Computed values

When alpha-hexaboron monoxide (under 2 GPa pressure) is calculated with PBEsol, the volume is 7 Å³/atom. Measurements on B6O (R-3m) at ambient pressure find a volume of 7.37 Å³/atom (diffraction).
When ordered Mg0.4Zn0.6S0.4Se0.6 in R3m is calculated with PBE0, the volume is 23 Å³/atom.
When AgAl3As2Te2 in P-4m2 (under biaxial strain of +1.6% in the (100) plane) is calculated with r2SCAN, the volume is 27 Å³/atom.
When SrCaNI in P-6m2 is calculated with PBEsol, the volume is 24 Å³/atom.
We ran HSE06 on Te3SeO8 in C2 (under 2 GPa pressure) and found that its volume is 14 Å³/atom. Experimentally, Te3SeO8 (P-1) at ambient pressure has a volume of 14.64 Å³/atom (diffraction).
We ran PBEsol on Hg3Zn3SeTe5 in P3m1 and found that its volume is 30 Å³/atom.
We ran PBEsol on BaAlIn2Ge in Imm2 and found that its volume is 26 Å³/atom.
When Sc2AlN3 in I4/mmm (under 4.5 GPa pressure) is calculated with GAM, the volume is 11 Å³/atom.
We ran LDA on CuInTe2 in I-42d and found that its volume is 29 Å³/atom. In the lab, it shows a volume of 29.33 Å³/atom (diffraction).
When L12 Pd3Sn is calculated with PBEsol, the volume is 16 Å³/atom. When Pd3Sn (Pm-3m) is measured, the volume is 15.61 Å³/atom (diffraction).
We ran PET-OMAD-S (machine-learned potential) on HfPdAgZn in F-43m and found that its volume is 16 Å³/atom.
When BSi2As in I-42d (under 4.5 GPa pressure) is calculated with PBEsol, the volume is 16 Å³/atom.
When Al3PAs2 in Imm2 is calculated with PET-MAD-S 1.6 (machine-learned potential), the volume is 22 Å³/atom.
When LaAgO3 in R-3c is calculated with r2SCAN+D3(BJ), the volume is 13 Å³/atom.
When Li4TiSnO6 in C2/m is calculated with r2SCAN, the volume is 10 Å³/atom.
We ran r2SCAN+SOC on ZrTiRu in I4mm and found that its volume is 17 Å³/atom.
We ran LDA on Sr2PdTeO6 in C2/m and found that its volume is 13 Å³/atom.
We ran vdW-DF2 on Mg4GeSe5 in I4/m and found that its volume is 23 Å³/atom.
We ran r2SCAN on ordered Mg0.2Zn0.8Se0.4Te0.6 in R3m (+2% uniaxial deformation along [1-100]) and found that its volume is 27 Å³/atom.
We ran WC on silver bismuth tungstate in I-4 and found that its volume is 13 Å³/atom.
We ran rVV10 on GaPSe4 in P-42c (under 1 GPa pressure) and found that its volume is 27 Å³/atom.
When Y3Sc2AlN6 in Cmmm is calculated with HSE06, the volume is 13 Å³/atom.
When vanadium monoboride in Pnma is calculated with HSE06, the volume is 9 Å³/atom. In experiments on VB (Cmcm), the volume is 9.43 Å³/atom (diffraction).
We ran HSE06+D3 on ε-InSe in P-6m2 (+1.6% uniaxial strain along [0001]) and found that its volume is 30 Å³/atom.
When Mo2P3 in P-6m2 (under biaxial strain of +2.25% in the (0001) plane) is calculated with OFR2, the volume is 16 Å³/atom.
We ran AM05 on Cu6AsN in Fm-3m and found that its volume is 18 Å³/atom.
When PtAg3 in Pm-3m (+2% uniaxial deformation along [001]) is calculated with LDA, the volume is 16 Å³/atom.
When PdPt3Ag2S6 in C2/m is calculated with MACE-MPA-0 (machine-learned potential), the volume is 19 Å³/atom.
When Nb5Cu in P4/mmm is calculated with LDA, the volume is 16 Å³/atom.
When KAuS in Cmcm is calculated with r2SCAN, the volume is 28 Å³/atom. Measurements on it find a volume of 26.89 Å³/atom (diffraction).
When TaNi6Tl in P4/mmm is calculated with r2SCAN, the volume is 13 Å³/atom.
We ran LDA on La2AsTe in R-3m and found that its volume is 30 Å³/atom.